Computed values

[GGA-PBEsol] AuAlOSe (P4/nmm): cell volume per atom = 15.9 Å3/atom
[HSE06] ScGe₂SbS₅, sheet, biaxial strain ε_∥ = -1%: calculated lowest direct band-gap energy E_dir = 1.180 eV
[PET-OMat-S (machine-learned potential)] RuFe3C4 (R3): B_0 = 200 GPa
[GGA-PBE] BiVTe₄ (P2/m), under biaxial strain of -2.4% in the (001) plane: total magnetic moment per atom = 0.15 μB/atom
[GGA-PBEsol] HgZnTe2 (P3m1): cell volume per atom = 31.2 Å3/atom
[PET-OMat-S (machine-learned potential)] ordered Ga₀.₅Al₀.₅N (R-3m), under 12 GPa pressure: cell volume per atom = 8.7 Å3/atom
[revPBE+D3] CaZnCl₄, sheet: ionization potential (IP) = 7.87 eV
[GGA-PBEsol] stannite Cu₂ZnGeS₄ (I-42m): direction-averaged hole mass m_h (harmonic mean) = 0.268 m₀
[r²SCAN] TiWNb₅Ru₇ (Amm2): calculated E_g = 0.00 eV
[LDA] ZnSnO₂ (P4mm): formation energy from the elements = -1.35 eV atom⁻¹
[LDA] MoSeTe (Pmmn): direction-averaged hole mass m_h (harmonic mean) = 1.478 m₀
[GGA-PBEsol] ordered Mg₀.₅Zn₀.₅O (R-3m), under biaxial strain of -3% in the (0001) plane (remark: without LO-TO splitting): highest-frequency Γ mode without LO–TO splitting = 564 cm⁻¹
[LAK] SnPbSSe, sheet (remark: doubtful): conduction band minimum below the vacuum level = 2.25 eV
[r²SCAN] MnSe (R-3m), in the MnS lattice: maximum site-projected spin moment = 4.120 Bohr magnetons
[MACE-MPA-0 (machine-learned potential)] FeCoPt (C2/m): Voigt–Reuss–Hill shear modulus = 74.77 GPa, Hill-averaged Young's modulus = 199.5 GPa, Voigt-Reuss-Hill Poisson ratio ν_VRH = 0.334, longitudinal sound velocity v_l (polycrystalline) = 4.814 km s⁻¹, transverse wave speed c_T in a polycrystalline solid = 2.403 km s⁻¹, Debye characteristic temperature from elastic data = 339.2 K
[LDA] In₄ScYAs₅N (P3m1) (remark: doubtful: it includes the strain energy of another functional's geometry): formation energy from the elements = -0.34 eV atom⁻¹
[PBE+D3(BJ)] HfPtS₄ (C2/m): density = 6.921 g/cm^3, ⟨d_NN⟩ = 2.441 Å, lattice parameter along the a axis = 12.60 Å, unit-cell parameter b = 3.571 Å, unit-cell parameter c = 5.886 Å, conventional unit-cell parameter β = 114.6 °
[GGA-PBEsol] GeO, sheet: conduction band minimum below the vacuum level = 3.08 eV
[MEAM (force field)] Mn₂FeCo₉ (P4/mmm): cell volume per atom = 11.2 Å3/atom
[MEAM (force field)] hcp Ni (P63/mmc): B_0 = 187 GPa [measured: Ni (fcc, Fm-3m): bulk modulus 186 GPa]
[r²SCAN+D3(BJ)] MgO (Fm-3m): B_0 = 176 GPa [measured: bulk modulus 160.3 GPa (ground-state structure, not zinc-blende)]
[GFN1-xTB (tight binding)] ordered Mo₀.₅W₀.₅S₂ (P-6m2), (0001) plane strained biaxially by +1%, remaining dimensions unchanged (remark: doubtful: it relaxed to a cell whose proportions differ from the given one's by over 8%; without LO-TO splitting): highest-frequency Γ mode without LO–TO splitting = 438 cm⁻¹
[PET-MAD-S 1.6 (machine-learned potential)] RuPdZnPb (P4mm), under biaxial strain of +1.6% in the (001) plane: cell volume per atom = 16.6 Å3/atom
[GGA-PBE] ZrN (P6₃/mmc), uniaxial strain ε = -1% along [1-100] (remark: without LO-TO splitting): highest-frequency Γ mode without LO–TO splitting = 618 cm⁻¹
[GGA-PBEsol] Na₂SnCAsO₇ (P2₁/m): cell volume per atom = 14.5 Å3/atom
[GGA-PBE] hcp Ag (P6₃/mmc): average DOS within approximately ±0.2 eV of the Fermi level = 0.295 states/eV per atom, average Fermi velocity = 12.99 10⁵ m/s
[PET-OMAD-S (machine-learned potential)] Pb₃HgSe₄ (R3m) (remark: without LO-TO splitting): highest-frequency Γ mode without LO–TO splitting = 175 cm⁻¹
[GGA-PBEsol] ordered In₀.₄Al₀.₆P (Imm2), under biaxial strain of +1% in the (100) plane: calculated E_g = 1.13 eV
[HSE06] ordered TlGaSe₁.₅Te₀.₅ (P3m1): calculated E_g = 0.18 eV
[BLYP] ordered CuAl₀.₅Ga₀.₅O₂ (P-3m1): B_0 = 146 GPa
[HSEsol] ordered MnSe₀.₅Te₀.₅ (Cm): calculated E_g = 2.28 eV [measured: MnSe0.5Te0.5 (alloy, P63mc): band gap 2.7 eV (film, UV-visible optical transmission)]
[HSE06] ordered Hf₀.₂₅Ti₀.₇₅O₂ (P2/m): calculated E_g = 3.50 eV